Computed values

Calculations on C10H8N2S2 in P21/c (at 0.5 GPa) with HSE06+D3 yield a lattice parameter a of 8.129 Å, a unit-cell parameter b of 6.438 Å, a lattice parameter c of 9.524 Å, a mass per unit volume of 1.587 g/cm3, an average nearest-neighbor distance of 1.236 Å and a minimum first-shell distance around S of 1.717 Å. Calculations on HLiTe in Pmc21 (+0.75% biaxial strain in the (100) plane) with GGA-PBEsol yield a lattice parameter a of 6.727 Å, a unit-cell parameter b of 4.478 Å, a lattice parameter c of 8.951 Å, a mass per unit volume of 3.339 g/cm3, an average nearest-neighbor distance of 2.056 Å and a minimum first-shell distance around Li of 2.801 Å. With HSE06+D3, we obtain for C2I4O2Pt2 in C2/c (at 2 GPa) a lattice parameter a of 10.11 Å, a unit-cell parameter b of 8.797 Å, a lattice parameter c of 12.39 Å, a mass per unit volume of 6.142 g/cm3, an average nearest-neighbor distance of 1.868 Å and a minimum first-shell distance around C of 1.137 Å. Calculations on C8O4S2 in Pnnm with r2SCAN+D3(BJ) (remark: doubtful) yield a lattice parameter a of 4.013 Å and a unit-cell parameter b of 8.817 Å. Calculations on F6PdTa in Fm-3m (at 2 GPa) with r²SCAN yield a lattice parameter a of 8.450 Å, a mass per unit volume of 4.419 g/cm3, an average nearest-neighbor distance of 1.955 Å, a minimum first-shell distance around F of 1.902 Å, a maximum distance from F to its first-shell neighbors of 1.902 Å and a volume strain εV of -4.534 %. With r2SCAN+D3(BJ), we obtain for Se2Ta in P-6m2 (+1.5% biaxial strain in the (0001) plane) a lattice parameter a of 3.503 Å, a lattice parameter c of 25.56 Å, a mass per unit volume of 8.286 g/cm3, an average nearest-neighbor distance of 2.606 Å, a minimum first-shell distance around Se of 2.604 Å and a maximum distance from Se to its first-shell neighbors of 2.608 Å. Measurements on unstrained Se2Ta (4Ha, P-6m2) find a = 3.436 Å and a density of 8.665 g/cm³. Calculations on Al6FeGa2 in P-62m (spins parallel) with GGA-PBEsol yield a lattice parameter a of 6.999 Å, a lattice parameter c of 3.263 Å, a mass per unit volume of 4.285 g/cm3 and an average nearest-neighbor distance of 2.512 Å. With GGA-PBEsol, we obtain for Co8NiAg in P3m1 (+3% biaxial strain in the (11-20) plane) a lattice parameter a of 2.554 Å, a lattice parameter c of 20.88 Å, a mass per unit volume of 9.214 g/cm3, an average nearest-neighbor distance of 2.441 Å, a minimum first-shell distance around Ni of 2.460 Å and a maximum distance from Ni to its first-shell neighbors of 2.554 Å. With r²SCAN, we obtain for ScSeY in P4/nmm (-1.6% biaxial strain in the (001) plane) a lattice parameter a of 3.977 Å, a lattice parameter c of 8.122 Å, a mass per unit volume of 5.501 g/cm3, an average nearest-neighbor distance of 2.878 Å, a minimum first-shell distance around Sc of 2.812 Å and a maximum distance from Sc to its first-shell neighbors of 2.876 Å. With r²SCAN, we obtain for Co2HfNiSi5 in P3m1 (+0.8% uniaxial strain along [0001]) a lattice parameter a of 3.835 Å, a lattice parameter c of 9.774 Å, a mass per unit volume of 6.609 g/cm3, an average nearest-neighbor distance of 2.312 Å, a minimum first-shell distance around Si of 2.238 Å and a maximum distance from Si to its first-shell neighbors of 2.900 Å. With r²SCAN, we obtain for AgPdSr2 in P21/m a lattice parameter a of 6.257 Å, a unit-cell parameter b of 4.630 Å, a lattice parameter c of 8.650 Å, a mass per unit volume of 5.508 g/cm3, an average nearest-neighbor distance of 3.038 Å and a cell angle beta (conventional cell) of 110.4 degrees. With HSE, we obtain for CsHgN3O6 in R3 (-4.5% biaxial strain in the (0001) plane) a lattice parameter a of 7.570 Å, a lattice parameter c of 10.13 Å, a mass per unit volume of 4.672 g/cm3, an average nearest-neighbor distance of 1.520 Å, a minimum first-shell distance around Cs of 3.084 Å and a maximum distance from Cs to its first-shell neighbors of 3.382 Å. In the lab, unstrained CsHgN3O6 (R3) shows a = 7.83 Å (powder X-ray diffraction). With GGA-PBEsol, we obtain for CuIn2MnS4 in Amm2 a lattice parameter a of 3.972 Å, a unit-cell parameter b of 7.908 Å, a lattice parameter c of 11.12 Å, a mass per unit volume of 4.530 g/cm3 and an average nearest-neighbor distance of 2.365 Å. With HSE, we obtain for AgF4Sb in P4/mmm a lattice parameter a of 3.877 Å, a lattice parameter c of 5.926 Å, a mass per unit volume of 5.698 g/cm3 and an average nearest-neighbor distance of 2.364 Å. Calculations on Mg4SSe3 in Amm2 (+3.6% biaxial strain in the (001) plane) with HSE yield a lattice parameter a of 4.301 Å, a unit-cell parameter b of 8.606 Å, a lattice parameter c of 11.11 Å, a mass per unit volume of 2.957 g/cm3, an average nearest-neighbor distance of 2.531 Å and a minimum first-shell distance around Se of 2.566 Å. Calculations on Si7C in Pm with r²SCAN yield a lattice parameter a of 6.034 Å, a unit-cell parameter b of 3.622 Å, a lattice parameter c of 6.332 Å, a mass per unit volume of 2.503 g/cm3, an average nearest-neighbor distance of 2.136 Å and a cell angle beta (conventional cell) of 90.40 degrees. With r2SCAN+D3(BJ), we obtain for C14H8S6 in P21/c a lattice parameter a of 7.713 Å, a unit-cell parameter b of 6.070 Å, a lattice parameter c of 31.12 Å, a mass per unit volume of 1.706 g/cm3, an average nearest-neighbor distance of 1.280 Å and a cell angle beta (conventional cell) of 99.99 degrees. In experiments on C14H8S6 (P21/c), a = 7.829 Å (single crystal, 298.1 K, single-crystal X-ray diffraction, on the paper's own axes). With r²SCAN, we obtain for tetragonal BCr2 (at 1.5 GPa) a lattice parameter a of 5.101 Å, a lattice parameter c of 4.238 Å, a mass per unit volume of 6.916 g/cm3, an average nearest-neighbor distance of 2.158 Å, a minimum first-shell distance around B of 2.119 Å and a maximum distance from B to its first-shell neighbors of 2.178 Å. As measured, BCr2 (Fe2B type, I4/mcm) at ambient pressure has a = 5.18, c = 4.31 Å. As measured, BCr2 (tetragonal, I4/mcm) at ambient pressure has a density of 6.53 g/cm³. With r²SCAN, we obtain for In4SSe in Amm2 (+1% biaxial strain in the (001) plane) a lattice parameter a of 6.089 Å, a unit-cell parameter b of 4.078 Å, a lattice parameter c of 12.64 Å, a mass per unit volume of 6.033 g/cm3, an average nearest-neighbor distance of 2.828 Å and a minimum first-shell distance around In of 2.789 Å. With r²SCAN, we obtain for Fe3Hf4Pt in Pmmm (spins ferromagnetic) a lattice parameter a of 3.203 Å, a unit-cell parameter b of 4.537 Å, a lattice parameter c of 8.953 Å, a mass per unit volume of 13.74 g/cm3 and an average nearest-neighbor distance of 2.715 Å. Calculations on bromoform (CHBr3) in P63 (at 4.5 GPa) with HSE06+D3 yield a lattice parameter a of 5.937 Å, a lattice parameter c of 6.348 Å, a mass per unit volume of 4.332 g/cm3, an average nearest-neighbor distance of 1.576 Å, a minimum first-shell distance around H of 1.082 Å and a maximum distance from H to its first-shell neighbors of 1.082 Å. Calculations on AgCo4Cu in P4/mmm with r²SCAN yield a lattice parameter a of 2.600 Å, a lattice parameter c of 10.75 Å, a mass per unit volume of 9.309 g/cm3 and an average nearest-neighbor distance of 2.456 Å. With r²SCAN, we obtain for HfO8Zr3 in P1 a lattice parameter a of 5.059 Å, a unit-cell parameter b of 5.084 Å, a lattice parameter c of 5.271 Å, a mass per unit volume of 7.107 g/cm3 and an average nearest-neighbor distance of 2.066 Å. With r²SCAN, we obtain for AgBiNi3Sn2 in Cm a lattice parameter a of 12.29 Å, a unit-cell parameter b of 4.194 Å, a lattice parameter c of 5.075 Å, a mass per unit volume of 9.678 g/cm3, an average nearest-neighbor distance of 2.582 Å and a cell angle beta (conventional cell) of 106.5 degrees. With r²SCAN, we obtain for Mg3TiRh4 in P4/mmm (+2.4% uniaxial strain along [001]) a lattice parameter a of 4.305 Å, a lattice parameter c of 6.357 Å, a mass per unit volume of 7.505 g/cm3, an average nearest-neighbor distance of 2.660 Å, a minimum first-shell distance around Mg of 2.644 Å and a maximum distance from Mg to its first-shell neighbors of 2.708 Å. Calculations on AuPt2Sr6 in P-31m (-1.2% biaxial strain in the (0001) plane) with r²SCAN yield a lattice parameter a of 7.439 Å, a lattice parameter c of 7.227 Å, a mass per unit volume of 5.335 g/cm3, an average nearest-neighbor distance of 3.018 Å, a minimum first-shell distance around Sr of 3.000 Å and a maximum distance from Sr to its first-shell neighbors of 3.155 Å. With r²SCAN, we obtain for Ta7Ti in P4/mmm a lattice parameter a of 4.675 Å, a lattice parameter c of 6.582 Å, a mass per unit volume of 15.17 g/cm3 and an average nearest-neighbor distance of 2.855 Å. With GGA-PBEsol, we obtain for Co2CrGaO6 in R3 (-1.6% biaxial strain in the (0001) plane) a lattice parameter a of 4.779 Å, a lattice parameter c of 13.39 Å, a mass per unit volume of 6.311 g/cm3, an average nearest-neighbor distance of 1.892 Å, a minimum first-shell distance around Cr of 1.911 Å and a maximum distance from Cr to its first-shell neighbors of 1.958 Å. With GGA-PBEsol, we obtain for As2FePdSr in F222 (+0.8% uniaxial strain along [001]) a lattice parameter a of 5.846 Å, a unit-cell parameter b of 5.853 Å, a lattice parameter c of 11.27 Å, a mass per unit volume of 6.884 g/cm3, an average nearest-neighbor distance of 2.615 Å and a minimum first-shell distance around Sr of 3.291 Å. Calculations on F3PS in Pmn21 (at 2 GPa) with HSE06+D3 yield a lattice parameter a of 6.332 Å, a unit-cell parameter b of 5.725 Å, a lattice parameter c of 4.593 Å, a mass per unit volume of 2.394 g/cm3, an average nearest-neighbor distance of 1.599 Å and a minimum first-shell distance around S of 1.856 Å. Calculations on AgInSr6 in I4/mmm with r²SCAN yield a lattice parameter a of 5.803 Å, a lattice parameter c of 20.75 Å, a mass per unit volume of 3.558 g/cm3, an average nearest-neighbor distance of 3.617 Å, a minimum first-shell distance around Ag of 3.454 Å and a maximum distance from Ag to its first-shell neighbors of 3.454 Å. Calculations on As2Ga4In3P5 in R3m (+1.5% biaxial strain in the (0001) plane) with r²SCAN yield a lattice parameter a of 4.093 Å, a lattice parameter c of 68.98 Å, a mass per unit volume of 4.620 g/cm3, an average nearest-neighbor distance of 2.435 Å, a minimum first-shell distance around P of 2.354 Å and a maximum distance from P to its first-shell neighbors of 2.558 Å.